Calculated properties

1. Mg4CdS5 (#119): PBEsol atomic volume 23.0 Å3/atom
2. Nb6VAl (#200): r2SCAN atomic volume 17.3 Å3/atom
3. HfZr2N (C2), -1% uniaxial strain along [100]: r2SCAN atomic volume 17.9 Å3/atom
4. Li3Mg2BiO6 (#12): r2SCAN atomic volume 9.9 Å3/atom
5. Mn2Co3Al (Cmmm), +1.5% biaxial strain in the (100) plane: MACE-MPA-0 (machine-learned potential) atomic volume 12.0 Å3/atom
6. SrMgZn2Ga (Imm2): PET-OMAD-S (machine-learned potential) atomic volume 21.3 Å3/atom
7. aluminium antimonide, -3% [111] uniaxial strain: PET-OMat-S (machine-learned potential) atomic volume 29.7 Å3/atom [experimental value: unstrained AlSb (F-43m): volume = 28.86 Å³/atom (diffraction)]
8. TiPt5 (#65): SevenNet-l3i5 (machine-learned potential) atomic volume 15.5 Å3/atom
9. MgHg4STe4 (#44): HSE06 atomic volume 32.7 Å3/atom
10. Ga4AlP4Sb (#44), under biaxial strain of -1% in the (001) plane: LDA atomic volume 21.0 Å3/atom
11. HfCo2Cu (P4/mmm): BLYP atomic volume 13.6 Å3/atom
12. SrO2 (Cmcm), -1% biaxial strain in the (001) plane: OFR2 atomic volume 16.8 Å3/atom [experimental value: unstrained SrO2 (I4/mmm): volume = 13.76 Å³/atom (diffraction)]
13. VCuZn6 (#123): HSE06 atomic volume 13.9 Å3/atom
14. Rb4KH5 (#166): TM atomic volume 25.2 Å3/atom
15. Sr2SnSiGe (#6): vdW-DF3-opt2 atomic volume 27.1 Å3/atom
16. magnesium thioindate (#121): PET-OMat-S+D3(BJ) (machine-learned potential) atomic volume 24.6 Å3/atom [experimental value: MgIn2S4 (Fd-3m): volume = 21.80 Å³/atom (diffraction)]
17. LaYTl2S4 (#10), under biaxial strain of +1.6% in the (001) plane: LDA atomic volume 26.3 Å3/atom
18. VIr2Zn (#123), under biaxial strain of -2% in the (001) plane: HSE06 atomic volume 13.5 Å3/atom
19. BaZnO2 (P3121): HSE06 atomic volume 16.9 Å3/atom [experimental value: volume = 17.00 Å³/atom (diffraction)]
20. Hf2AgCu (#99): LDA atomic volume 17.0 Å3/atom
21. Rb2SeCl6 (Fm-3m): r2SCAN atomic volume 28.4 Å3/atom [experimental value: volume = 27.59 Å³/atom (diffraction)]
22. La2PdCuGe2 (#187), +1.6% [1-100] uniaxial strain: PBEsol atomic volume 22.0 Å3/atom
23. VCo2Ga (#225): r2SCAN atomic volume 11.7 Å3/atom [experimental value: volume = 12.08 Å³/atom (diffraction)]
24. Mg2Ge2AsP3 (#5): PBEsol atomic volume 22.6 Å3/atom